First-principles data

According to DFT-r2SCAN, PtScO2 (01-12) [R-3m] has a γ_surf of 0.87 J m-2. At the DFT-r2SCAN level, Sr3Pd4H11 [Fmm2] shows a cell volume per atom of 11.7 Å³/atom. At the DFT-r2SCAN level, the (100) surface of LaSiO3 [P21/c] shows a γ_surf of 0.89 J m-2. According to r²SCAN+U+rVV10, TlGd2CuO4 [P21/m] has a formation energy per atom of -2.56 eV per atom. According to r²SCAN+U, Cs2Li2CoO4 [P-1] has a B_0 of 41 GPa. According to DFT-r2SCAN, Sr2PbSnTe4 [R-3m] has a B_0 of 38 GPa. According to DFT-r2SCAN, Dy6Ni16Si7 [Fm-3m] (species: Ni) has a −ΔE_rxn with solid Ni of 0.35 eV per Ni atom and a mass of Ni taken up in step 1 relative to initial sample mass of 16.7 %. At the G0W0@r²SCAN level, Li5V4O12F [P21/c] shows a calculated G₀W₀ quasiparticle band gap of 4.45 eV. According to DFT-PBEsol, Pd6InBBi [F-43m] has a mass density of 11.61 g/cm³, a decomposition energy ΔE_d (compound minus competing phases) of 42 meV/atom and a D(E_F) of 0.55 per eV per atom. At the DFT-r2SCAN level, Ni15Zn12Al2As2 (0001) [R-3m] (slab: large) shows an E_ads(H) from r2SCAN of 0.26 eV, an energy of adsorption of CO (r²SCAN meta-GGA) of -0.75 eV and an E_ads(H) − E_ads(CO) (r²SCAN) of 1.00 eV. At the DFT-r2SCAN level, Cs2Zr10Se15 [P321] shows a shear modulus of 21 GPa and a modulus of elasticity of 55 GPa. At the the study of doping limits (r²SCAN, against HSE06's band edges) level, Li2ZnSi2Te2Se4 [P1] shows an E_F − E_V at the p-type doping limit of 1.10 eV, an n-type doping limit below the CBM of 1.13 eV and a lesser of the p-type doping limit above E_V and the n-type doping limit below E_C of 1.10 eV. According to DFT-HSE06, stannic oxide [Pbca] has a calculated band gap E_g of 3.16 eV. Experimentally, SnO2 (phase not stated) has a band gap of 3.6 eV (bulk, approximate). At the r²SCAN+U level, CuBe3AlO5 [P63mc] shows a net magnetization of 0.00 Bohr magnetons per atom. According to DFT-HSE06, copper(I) nitride [Pm-3m] has a net magnetization of 0.00 Bohr magnetons per atom. According to DFT-r2SCAN, TlCa5Ge9O24 [P1] has a mass density of 5.20 g/cm³, a decomposition energy ΔE_d (compound minus competing phases) of 44 meV/atom and an E_coh of 5.16 eV per atom. At the DFT-r2SCAN level, Sm2Ni2Si2I [I4/mmm] shows a formation energy per atom of -0.88 eV per atom. At the DFT-r2SCAN level, AgMgGe22O46 [P-1] (remark: the magnetic order is undecided) shows a highest magnetic moment on any atom of 0.46 μ_B, a magnetisation μ_0M of 0.02 T and an energetic preference for ferromagnetism over the lowest-lying alternative ordering of 0.0 meV per magnetic atom. According to DFT-PBEsol, YNi2Zn3 [P6/mmm] has a shear modulus of 56 GPa and a modulus of elasticity of 146 GPa. According to DFT-r2SCAN, Cs2KLaF6 [P21/c] has a calculated minimum direct band gap of 7.15 eV. At the DD-r²SCANH with spin-orbit coupling level, potassium plumbite [P-1] shows a calculated band gap E_g of 3.80 eV. At the DFT-r2SCAN level, Fe2Ga [Pnma] shows a mass density of 8.02 g/cm³, a decomposition energy ΔE_d (compound minus competing phases) of 20 meV/atom, an E_coh of 4.16 eV per atom and a D(E_F) of 0.36 per eV per atom. At the DFT-r2SCAN level, MgNiGe2O6 [C2/c] shows a cell volume per atom of 10.8 Å³/atom. According to DFT-HSE06, Ba6Hf3S13 [P2] has a calculated minimum direct band gap of 1.05 eV. At the DFT-r2SCAN level, Ru3Ga [C2] shows a formation energy per atom of -0.12 eV per atom. At the DD-RSH-CAM level, K2Si2H7 [R3] shows a calculated smallest vertical gap relative to the band gap E_g, both from DD-RSH-CAM of 0.17 eV. According to the study of adsorption in HSE06 (starting from r²SCAN's structures), BeGa2SiAs4 (100) [I-4] (slab: large) has a HSE06 adsorption energy of CO of -0.89 eV. At the DFT-r2SCAN level, CrFeSn4 [I422] shows a formation energy per atom of 0.13 eV per atom. At the r²SCAN+rVV10 level, gadolinium diiodide [P-3m1] shows a net magnetization of 0.00 Bohr magnetons per atom. When GdI2 (P63/mmc) is measured, the saturation moment per atom is 2.443 μB (powder, magnetisation). According to DFT-r2SCAN, InNbMo2O6 [P-1] has a net magnetization of 0.00 Bohr magnetons per atom. According to DFT-PBEsol, the C_i defect in Ni3Be2 [R-3m] has a binding energy of an extra carbon atom to the host lattice of -1.97 eV, an excess volume of the cell with one added C atom over the pristine cell of 6.3 Å3 and a change in total magnetization of the cell upon insertion of one C atom of 0.00 μ_B. At the DFT-r2SCAN level, Co2Rh (20-1) [C2/m] shows a work function Φ of 4.85 eV.